Calculated properties

formula	symmetry	case	method	remark	result	observed
wurtzite ZnO	P6_3mc	-	r2SCAN+rVV10	-	shear modulus (Hill average) 40.16 GPa; Young's modulus (Hill average) 110.9 GPa; energy relative to the zinc blende structure -8.58 meV/atom; Poisson's ratio (Hill average) 0.380; longitudinal speed of sound in a polycrystal 5.998 km/s	shear modulus 43 GPa (wurtzite, Voigt average from measured single-crystal stiffnesses), Young's modulus 124 GPa (wurtzite), Poisson's ratio 0.35 (wurtzite, Voigt average from measured single-crystal stiffnesses), longitudinal speed of sound 6.4 km/s (zincite)
GaTaC2	P63mc	-	r2SCAN+rVV10	-	mean electron mass 0.41 m_e	-
Li6Mn5O10	P1	-	PBE+U	-	volume 10.3 Å³/atom	-
Na2PbSiO4	Pmmm	-	PBE+D3	-	density of states within about 0.2 eV of the Fermi level 0.197 states/eV per atom	-
Gd3Ni2CuPb12	P-62m	-	PBE+U	-	lattice constant a 11.66 Å; lattice constant c 4.171 Å	-
HgTl2Te4	I-4	in the unit cell of HgIn2Te4	LAK	-	calculated smallest direct gap 0.217 eV	-
ZnSiN2	P21/c	-	LDA	-	mean electron mass 0.39 m_e	-
CdHg2ZnS4	Cm	+4.5% shear strain between [010] and [100]	PBEsol	-	energy relative to the unstrained cell 2.156 meV/atom; shear stress 0.633 GPa	-
LaAu2Si2	I4/mmm	-	PBE	-	volume 19.8 Å³/atom	volume 19.15 Å³/atom (diffraction)
HfGeO4	Cmmm	-	PW91	-	mean electron mass 0.32 m_e	-
ZnGeN2	P-6m2	-	r2SCAN	doubtful: it includes the strain energy of another functional's geometry	energy of formation 0.69 eV/atom	-
cubic Mn3Ga	Fm-3m	-	vdW-DF-C09	not the ground state	density of states within about 0.2 eV of the Fermi level 1.422 states/eV per atom; mean Fermi velocity 1.561 10⁵ m/s; spin polarisation near the Fermi level 33.90 %; largest spin moment on one atom 1.171 μB	Mn3Ga (I4/mmm): ordered moment 3 μB (powder, for Mn, neutron diffraction)
ordered In0.75Ga0.25	Cmmm	-	PBE	-	calculated band gap 0.00 eV	-
CuInTe2	I-42d	ε_biax = +2.25% in the (110) plane	PBE	-	strain normal to the (110) plane -1.542 %	-
ordered AlAs0.5Sb0.5	P-4m2	-	RPBE+D3	-	energy of formation -0.29 eV/atom	-
CdSnO2	P21/m	-	rev-vdW-DF2	-	energy of formation -1.22 eV/atom	-
La2YAlO6	C2/m	-	LDA	-	energy of formation -3.76 eV/atom	-
SnS2	I-42d	-	LDA	-	volume 25.0 Å³/atom	-
ordered LuMnGe1.5Si0.5	Immm	-	PBE	-	largest spin moment on one atom 2.220 μB	-
fcc Ir	-	P = 4.5 GPa	RPBE	-	volume 14.5 Å³/atom	Ir (Fm-3m) at ambient pressure: volume 14.15 Å³/atom (diffraction)
BiCoS3	P4mm	-	rev-vdW-DF2	-	density of states within about 0.2 eV of the Fermi level 0.680 states/eV per atom	-
In3AuSn	Cm	-2.4% biaxial strain in the (001) plane	PBEsol	-	lattice constant a 21.63 Å; lattice constant b 3.413 Å; lattice constant c 3.201 Å; density 9.279 g/cm³; mean distance to the nearest neighbour 2.983 Å; shortest distance from Sn to its first shell of neighbours 3.088 Å	-
Nb2CSi	Pmmn	P = 3 GPa	TPSS	-	density of states within about 0.2 eV of the Fermi level 0.530 states/eV per atom	-
KPtS6I	P312	+0.75% biaxial strain in the (10-10) plane	PBEsol	doubtful: the gap is so narrow that the bands may be crossed or inverted	calculated band gap 0.08 eV	-
NaFeF3	Cmcm	-	PBE+U	-	largest spin moment on one atom 3.780 μB	NaFeF3 (Pnma): ordered moment 4.25 μB (for Fe, at 2 K, by neutron diffraction, on a powder)
TiReS3Se	P3m1	-1% biaxial strain in the (0001) plane	LDA	-	largest spin moment on one atom 0.004 μB	-
CoCu	P-6m2	biaxially strained by +2.25% in the (10-10) plane, cell otherwise fixed	LDA (VWN)	-	net moment 0.77 μB/atom	-
LiFe6Ge4	R-3m	ε_biax = -1.5% in the (0001) plane	PET-OMat-S (machine-learned potential)	-	energy relative to the unstrained cell 5.539 meV/atom; mean in-plane stress, positive in tension -4.778 GPa	-
ordered Ge0.5Sn0.5S0.75Te0.25	Pmmm	-	PBE	-	density 5.164 g/cm³; mean distance to the nearest neighbour 2.840 Å; lattice constant a 4.068 Å; lattice constant b 5.896 Å; lattice constant c 8.130 Å; mean distance from the Ge site to its 6 nearest neighbours 2.903 Å	-
Hg3Bi2S2Cl8	C2/m	ε_biax = -3% in the (001) plane	PBE+D3(BJ)	-	energy relative to the unstrained cell 7.897 meV/atom; mean in-plane stress, positive in tension -1.612 GPa	-
high quartz (SiO2)	-	ε_biax = -0.8% in the (11-20) plane	Tersoff (force field)	-	volume 14.2 Å³/atom	unstrained SiO2 (P6222): volume 13.23 Å³/atom (diffraction)
SnGe7Si4	P3m1	-	PET-MAD-S 1.6 (machine-learned potential)	-	energy of formation 0.07 eV/atom	-